DFT results

Formula, Space group, System, experimental value, Method, Result
SnAsSe3, R3m, -, -, r2SCAN+rVV10, V/N 24.4 Å3/atom
TmLuF6, P-6, -, -, DFT-r2SCAN, crystallographic density Dx 7.54 g/cm^3; energy above the convex hull of competing phases 13 meV/atom
RbFeTe2, I-4m2, -, -, r2SCAN+rVV10, maximum on-site magnetic moment 3.42 μ_B; volume magnetization μ0M 0.00 T
Sc2NiSi, Pmn21, -, -, DFT-PBE, E_f -0.68 eV atom⁻¹
ZrNbAs, Pnma, -, -, DFT-r2SCAN, net magnetization 0.00 Bohr magnetons per atom
La2Mn2O5, Ima2, "double counting: following, kelvin: 600", -, PBEsol+DMFT at 600 K, "proportion of states on the magnetic ions at the poorer edge of the DMFT band gap, defined as 0 if the gap is absent or set by a broad band 0.0 %; site-averaged persistent magnetic moment μ_Mn in DMFT 4.8 μ_B"
Ti3SBr7, P3m1, -, -, r2SCAN+rVV10, crystallographic density Dx 4.39 g/cm^3; energy above the convex hull of competing phases -11 meV/atom; E_coh 4.05 eV atom⁻¹
SrHgO2, R-3m, -, -, DFT-r2SCAN, high-frequency dielectric constant ε∞ (r2SCAN) 3.55
Lu4Ir9Ge4, I4/mmm, -, -, DFT-PBE, V/N 17.1 Å3/atom
Hf2Cr3Fe, R-3m, -, -, DFT-PBE, net magnetization 0.14 Bohr magnetons per atom
cubic PbZrO3, Pm-3m, -, -, DFT-HSE06, theoretical energy band gap 3.48 eV
RhOCl, Pmmn, orbitals: Cl O Rh, -, r2SCAN+rVV10, theoretical smallest direct bandgap minus fundamental bandgap of an isolated layer 0.08 eV; isolated-layer ionization energy IE (work function if metallic) 5.84 eV; vacuum-level shift from one side of a freestanding layer to the other 0.00 eV; theoretical bandgap difference ΔEg (isolated layer minus bulk crystal) 0.12 eV; 2D magnetization M2D of a freestanding layer 0 μB per nm²
TlPt2O4, P-1, -, -, DFT-r2SCAN, crystallographic density Dx 12.08 g/cm^3; E_coh 4.24 eV atom⁻¹; density of states at the Fermi energy 0.233 per eV per atom
Mn4FeCr3F20, P-1, -, -, r2SCAN+U, maximum on-site magnetic moment 4.16 μ_B; volume magnetization μ0M 0.26 T; energy advantage of parallel spin alignment over the best alternative arrangement -22 meV per magnetic atom
TlCrF3, I4/mcm, -, -, DFT-r2SCAN, crystallographic density Dx 6.79 g/cm^3; energy above the convex hull of competing phases 59 meV/atom; E_coh 4.07 eV atom⁻¹
RbKBiAs, P212121, -, -, r2SCAN+rVV10, bulk modulus 17 GPa
Hg2P2Se6, C2/c, -, -, DFT-HSE06, theoretical energy band gap 1.93 eV
NaNb3O8, Pmmn, -, volume = 14.05 Å³/atom (diffraction), DFT-r2SCAN, V/N 14.2 Å3/atom
Mn2PdF6, P-31m, -, -, r2SCAN+U, maximum on-site magnetic moment 4.22 μ_B; volume magnetization μ0M 0.79 T; energy advantage of parallel spin alignment over the best alternative arrangement -95 meV per magnetic atom
Zr2Cd, I4/mmm, -, -, DFT-r2SCAN, E_f -0.13 eV atom⁻¹
Ni2Si, Pnma, -, density = 7.4 g/cm³ (300 K), DFT-r2SCAN, crystallographic density Dx 7.52 g/cm^3; E_coh 5.17 eV atom⁻¹; density of states at the Fermi energy 0.414 per eV per atom
KTi4As5, R-3m, -, -, DFT-PBEsol, V/N 19.2 Å3/atom
TaNi8, I4/mmm, -, -, DFT-r2SCAN, crystallographic density Dx 10.76 g/cm^3; energy above the convex hull of competing phases 24 meV/atom; E_coh 5.15 eV atom⁻¹; density of states at the Fermi energy 1.07 per eV per atom
RbSrBi, Pnma, -, -, DFT-HSE06, "theoretical smallest direct band-gap energy Eg,dir 1.20 eV"
Na4GeO4, P-421c, -, -, DFT-HSE06, theoretical energy band gap 4.66 eV
EuBi2O4Br, P4/mmm, -, -, DFT-PBE, net magnetization 0.00 Bohr magnetons per atom
CaBePF, P4/nmm, -, -, DFT-r2SCAN, net magnetization 0.00 Bohr magnetons per atom
La2Mn4Si3H2, I4/mmm, -, -, DFT-r2SCAN, maximum on-site magnetic moment 3.72 μ_B; volume magnetization μ0M 0.00 T; Fermi-level spin polarization magnitude 0.0 %; energy advantage of parallel spin alignment over the best alternative arrangement -187 meV per magnetic atom
LiMgPd2, Fm-3m, -, -, DFT-PBE, V/N 14.9 Å3/atom
Ni3Bi2S2, C2/m, -, -, DFT-PBE, net magnetization 0.00 Bohr magnetons per atom
vaterite LuBO3, C2/c, -, -, PBEsol ΔSCF, Stokes shift of the Ce³⁺ emission 0.14 eV
KH2PO4, Cc, -, -, r2SCAN+rVV10, net magnetization 0.00 Bohr magnetons per atom